Calculated properties

[PBEsol] (100)-oriented Ni₆GeTe₂ surface (I4mm, No. 107), thickness t = 5.5 Å: theoretical VBM–CBM gap = 0.0 eV
[r2SCAN] NiCo (C2/m, No. 12): theoretical VBM–CBM gap = 0.0 eV
[r2SCAN+rVV10] (100)-oriented alpha-VSr₂O₄ surface, thickness t = 5.7 Å: theoretical VBM–CBM gap = 0.0 eV; vs experimental value: VSr2O4 (I4/mmm): band gap = 0.2 eV (film, optical conductivity)
[HISS+SOC] Y₃LaSi₄ (Amm2, No. 38): theoretical VBM–CBM gap = 0.0 eV
[HSE12s] (112̄0)-oriented Al₃AgNi surface (R3m, No. 160), thickness t = 5.7 Å: theoretical VBM–CBM gap = 0.0 eV
[HSE12s] Ag₂MgGeO₄ (I4̄, No. 82): theoretical VBM–CBM gap = 2.2 eV
[OFR2] cobalt antimony sulfide (CoSbS) (P2₁/c, No. 14): theoretical VBM–CBM gap = 0.0 eV; vs experimental value: CoSbS (Pbca): band gap = 0.69 eV (thermal gap from high-temperature resistivity, Arrhenius fit of resistivity)
[vdW-DF3-opt2] Al₃PdMg₃Ge₂ (P6̄2m, No. 189): theoretical VBM–CBM gap = 0.0 eV
[HSE12s+SOC] AlLaGe₂, (001) thin film, ~7 Å thick, indexed on the ordered crystal's axes, outermost Al replaced by Sn: theoretical VBM–CBM gap = 0.0 eV
[PBEsol] Pd2CoNi3Sn8 (P1): theoretical VBM–CBM gap = 0.0 eV
[PBEsol] Sc2HfPd3Ge3 (Amm2): theoretical VBM–CBM gap = 0.0 eV
[evGW0@r2SCAN] AlGaSe₃ (Cmc2₁, No. 36), two-dimensional (2D) nanosheet, 1-layer: theoretical VBM–CBM gap = 3.7 eV
[HSE06] (112̄0)-oriented TlCaSbCl₆ surface (P312, No. 149), thickness t = 10.5 Å: theoretical VBM–CBM gap = 4.0 eV
[PBEsol+D3(BJ)+U] Zn₂EuSi₂ (Fmmm, No. 69): theoretical VBM–CBM gap = 0.0 eV
[HISS+SOC] InLiF₃, (001) thin film, ~13 Å thick, indexed on the ordered crystal's axes, outermost In replaced by Tl: theoretical VBM–CBM gap = 0.0 eV
[HSE06+D3(BJ)] nickel selenide (NiSe) (R3̄m, No. 166): theoretical VBM–CBM gap = 0.0 eV
[PBEsol] (110)-oriented AlAu₃Mn₂ surface (P4mm, No. 99), thickness t = 7.1 Å: theoretical VBM–CBM gap = 0.0 eV
[HSE06] Zn₆Hg₄Cd₂Te₃Se₉ (Fmm2, No. 42): theoretical VBM–CBM gap = 1.1 eV
[PBEsol] CoIr₃Ru, (001) thin film, ~10 Å thick, indexed on the ordered crystal's axes, outermost Ir replaced by Rh: theoretical VBM–CBM gap = 0.0 eV
[HSE12] MoPAs (C2/m, No. 12): theoretical VBM–CBM gap = 0.0 eV
[SCAN] Nb₂TaSr₄LiO₁₂ (I4/mmm, No. 139): theoretical VBM–CBM gap = 2.8 eV
[HISS] Cu₂YSi₂, (100) thin film, ~8 Å thick, outermost Cu replaced by Ag: theoretical VBM–CBM gap = 0.0 eV
[HISS] Mo₂VNb₃Si₄ (Amm2, No. 38): theoretical VBM–CBM gap = 0.0 eV
[HSE06] (100)-oriented ordered Cd₀.₈Hg₀.₂S₀.₈Te₀.₂ surface (Imm2, No. 44), thickness t = 4.2 Å: theoretical VBM–CBM gap = 2.1 eV
[PBEsol] (101)-oriented rutile vanadium dioxide surface, thickness t = 9.5 Å: theoretical VBM–CBM gap = 0.0 eV; vs experimental value: bulk VO2 (phase not stated): optical gap = 0.6 eV (semiconducting low-temperature phase, approximate, gradual absorption edge, optical absorption)
[r2SCAN+rVV10] Ni₂TiTe₃ (P2₁/m, No. 11): theoretical VBM–CBM gap = 0.0 eV
[PBEsol] (112̄0)-oriented ZnHf₂C surface (R3̄m, No. 166), thickness t = 4.9 Å: theoretical VBM–CBM gap = 0.0 eV
[WC] InCdRbI₆ (P312, No. 149): theoretical VBM–CBM gap = 1.7 eV
[r2SCAN+D3(BJ)-ATM] (010)-oriented ZnCa₂O₃ surface (Immm, No. 71), thickness t = 14.0 Å: theoretical VBM–CBM gap = 3.1 eV
[HSE06] bismuth oxyselenide (Bi₂O₂Se) (C2/c, No. 15), (001)-oriented surface, thickness t = 8.6 Å: theoretical VBM–CBM gap = 2.7 eV
[HSE06+D3] SnHfS₄ (P2₁/m, No. 11), two-dimensional (2D) nanosheet, layer count 2: theoretical VBM–CBM gap = 2.2 eV
[r2SCAN] (311)-oriented SnCu₃ surface (Pm3̄m, No. 221), thickness t = 10.3 Å: theoretical VBM–CBM gap = 0.0 eV; vs experimental value: bulk SnCu3 (phase not stated): band gap = 0 eV (a metal, no gap)